Pt2CuAl (space group P4/mmm); r²SCAN; modulus of elasticity in shear 92 GPa; Young's modulus (Y) 242 GPa
KInSn2S6 (space group C2/m); HSE; calculated E_gap 2.57 eV; vs experimental value: KInSn2S6 (trigonal, R-3m): band gap = 2.17 eV
CdFe2S4 (space group Pc); r²SCAN; site magnetic moment (max.) 3.41 μB; magnetisation μ0M 0.00 T
NaGaTe2 (space group I4/mcm), element: Na; PBEsol, harmonic; minimum PBEsol ω_opt at Γ (< 0 if imaginary) 61 cm^-1; highest zone-centre vibrational frequency in PBEsol neglecting LO–TO splitting 225 cm^-1; lowest phonon frequency at cell-doubling q-points (PBEsol, negative if imaginary) 30 cm^-1; most negative imaginary-mode wavenumber calculated with the PBEsol functional (0 if none) 0 cm^-1; upper edge of the PBEsol phonon spectrum 233 cm^-1; average phonon frequency (PBEsol) 110 cm^-1
Ac4O5Te (space group I-4); HSE; calculated E_gap 2.90 eV
Ba4Bi2S (space group I-42d); GGA-PBE; mean atomic volume 40.9 Å³ per atom
IrSCl (space group P63mc); HSE; calculated lowest direct bandgap 2.93 eV
ZnInSnN3 (space group Cm); r²SCAN; formation energy -0.06 eV atom⁻¹
UGeAs (space group P4/nmm); r²SCAN (remark: the crystal is unstable); negative of the reaction energy with ice 3.58 eV per molecule
CaAl2Se4 (space group P4/nbm); r²SCAN; calculated E_gap 3.10 eV
LiTaIrIn (space group F-43m); r²SCAN; magnetization M 0.00 μB/atom
PbSbO2I (space group C2/m); vdW-DF-cx; calculated E_gap 1.60 eV; vs experimental value: PbSbO2I (alloy, I4/mmm): band gap = 2.48 eV (UV/Vis diffuse reflectance)
Rb2FeAuF6 (space group I4/m); r²SCAN+U; mean atomic volume 17.7 Å³ per atom
K2HfIrO6 (space group Fm-3m); r²SCAN; E(lowest non-FM order) − E(FM) -144 meV per magnetic atom
Hf2PbB (space group P63/mmc); r²SCAN; modulus of elasticity in shear 78 GPa; Young's modulus (Y) 190 GPa
LuCrB4 (space group Cmmm); GGA-PBEsol; site magnetic moment (max.) 0.69 μB; magnetisation μ0M 0.00 T; abs(P(EF)) 0.0 %; E(lowest non-FM order) − E(FM) -20 meV per magnetic atom